Calculated properties

With DFT (r2SCAN), we obtain for orthorhombic NbZr$_3$Si$_4$ (No. 47) a calculated bandgap energy of 0.00 eV.

With DFT (LDA), we obtain for BaCaHf2O6 (P4/mmm) (on the lattice of BaPbHf2O6) a calculated bandgap energy of 3.48 eV.

Calculations on loellingite iron diarsenide with hybrid DFT (HSE06) yield a calculated bandgap energy of 1.31 eV. In the lab, it shows a band gap of 0.22 eV.

Calculations on orthorhombic Sc$_3$GaN$_4$ (No. 65) with GW (G0W0@PBE) yield a calculated bandgap energy of 1.38 eV.

Calculations on monoclinic Mg$_2$CdZnO$_4$ (No. 6) with GW (G0W0@PBE) yield a calculated bandgap energy of 2.46 eV.

With HSE06@PBE, we obtain for monoclinic In$_3$Al$_3$P$_4$As$_2$ (No. 8) a calculated bandgap energy of 1.88 eV.

With WC, we obtain for rhombohedral PbSi$_4$ (No. 160) a calculated bandgap energy of 0.00 eV.

Calculations on monoclinic SiI$_3$ (hexaiododisilane) (No. 12) with HSE06@PBE yield a calculated bandgap energy of 3.58 eV.

Calculations on tetragonal Mg$_6$CdZnO$_8$ (No. 123) ((001)-plane biaxial strain: -0.75%) with HSE06@PBE yield a calculated bandgap energy of 2.67 eV.

With DFT (PBEsol), we obtain for tetragonal Mg$_3$Cd$_3$P$_4$ (No. 111) a calculated bandgap energy of 0.41 eV.

Calculations on orthorhombic PbTiO$_3$ (lead titanate) (No. 38) with GW (G0W0@PBE) yield a calculated bandgap energy of 3.75 eV.

Calculations on tetragonal BiScO$_3$ (bismuth scandate) (No. 99) (under an applied pressure of 2 GPa) with r²SCAN+rVV10 yield a calculated bandgap energy of 1.55 eV.